hexagonal N (P6_3/mmc), -1% biaxial strain in the (0001) plane by HSE06+D3 (remark: doubtful: two programs disagree under rev-vdW-DF2) => lattice constant c 7.472 Å [expt.: unstrained N2 (β, A3, P63/mmc): a = 4.04, c = 6.62 Å (40 K)]
TaAu5 (P4/mmm), +1.5% uniaxial strain along [100] by r2SCAN => lattice constant c 11.98 Å, density 18.36 g/cm³, mean distance to the nearest neighbour 2.877 Å, shortest distance from Au to its first shell of neighbours 2.853 Å, longest distance from Au to its first shell of neighbours 2.993 Å, mean transverse strain -0.574 %
cinnabar-type HgO, -0.75% biaxial strain in the (10-10) plane by HSE06+D3 => lattice constant c 8.785 Å, density 10.53 g/cm³, mean distance to the nearest neighbour 2.033 Å, shortest distance from Hg to its first shell of neighbours 2.033 Å, longest distance from Hg to its first shell of neighbours 2.033 Å, strain normal to the (10-10) plane 0.478 % [expt.: unstrained HgO (P3121): a = 3.577, c = 8.681 Å (diffraction); unstrained HgO (trigonal, P3121): density 11.14 g/cm³]
W2Ge (P-31m) by r2SCAN (remark: doubtful) => lattice constant c 5.913 Å